First-principles data

SbSe5 (space group No. 10) was studied in r²SCAN-L, where its E_f equals 0.0 eV atom⁻¹. Mg2Cu (space group No. 194) was studied in PET-OMat-S (machine-learned potential), where its E_f equals 0.0 eV atom⁻¹. As measured, Mg2Cu (Fddd) has a formation enthalpy of -0.099 eV per atom (by calorimetry). Within HSE06, Ti3Si2 (space group P4/mbm) is found to have an E_f of -0.8 eV atom⁻¹. Ti6Zn2AlIn3 (space group No. 107) was studied in r2SCAN, where its E_f equals -0.3 eV atom⁻¹.